DFT results

DFT-LDA gives Zn2Bi (P6/mmm) an atomic volume of 20.2 Å^3/atom.
PET-OMAD-S (machine-learned potential) predicts that alpha-PbF2 (Pnma) (+3.6% biaxial strain in the (001) plane) has an atomic volume of 16.4 Å^3/atom. Experimentally, unstrained PbF2 (Pnma) has a volume of 16.01 Å³/atom (diffraction).
PET-MAD-S 1.6 (machine-learned potential) predicts that Ba6In2NF (Fm-3m) has an atomic volume of 34.4 Å^3/atom.
GGA-PBE predicts that Ir11Ni2Zn4C6 (Pmmm) has an atomic volume of 12.2 Å^3/atom.
GGA-PBEsol gives ZnSe2O5 (C2/c) an atomic volume of 13.2 Å^3/atom.
GGA-PBEsol gives BeGeP2 (P3m1) an atomic volume of 17.3 Å^3/atom.
PBE+D4 gives 4H-SiC (P63mc) an atomic volume of 10.3 Å^3/atom. Experimentally, SiC (R3m) has a volume of 10.33 Å³/atom (diffraction).
PET-OMat-S (machine-learned potential) predicts that CdZnTe2 (P-4m2) (+2.4% biaxial strain in the (110) plane) has an atomic volume of 33.4 Å^3/atom.
MACE-MPA-0 (machine-learned potential) predicts that spinel CuGa2O4 (Fd-3m) has an atomic volume of 10.7 Å^3/atom.
DFT-LDA predicts that GeSi3O8 (C2/m) (+2.25% biaxial strain in the (010) plane) has an atomic volume of 8.3 Å^3/atom.
MACE-MPA-0 (machine-learned potential) predicts that NaFeO2 (C2/m) (remark: doubtful) has an atomic volume of 11.3 Å^3/atom. Experiment gives NaFeO2 (Pna21) a volume of 13.60 Å³/atom (diffraction).
DFT-LDA gives InGa2N3 (P3m1) an atomic volume of 12.5 Å^3/atom.
PET-OMAD-S (machine-learned potential) predicts that InAlPAs (Pmm2) (+1% uniaxial strain along [001]) has an atomic volume of 24.1 Å^3/atom.
PET-OMAD-S (machine-learned potential) predicts that delafossite CuInO2 (R-3m) has an atomic volume of 13.7 Å^3/atom. Measurements on it find a volume of 13.60 Å³/atom (diffraction).
GGA-PBE predicts that rock-salt ZnO has an atomic volume of 10.0 Å^3/atom. Measurements on ZnO (P63mc) find a volume of 11.90 Å³/atom (293 K, diffraction).
GGA-PBEsol gives GeSc2Se2Te2 (I-4m2) (+1% biaxial strain in the (001) plane) an atomic volume of 25.5 Å^3/atom.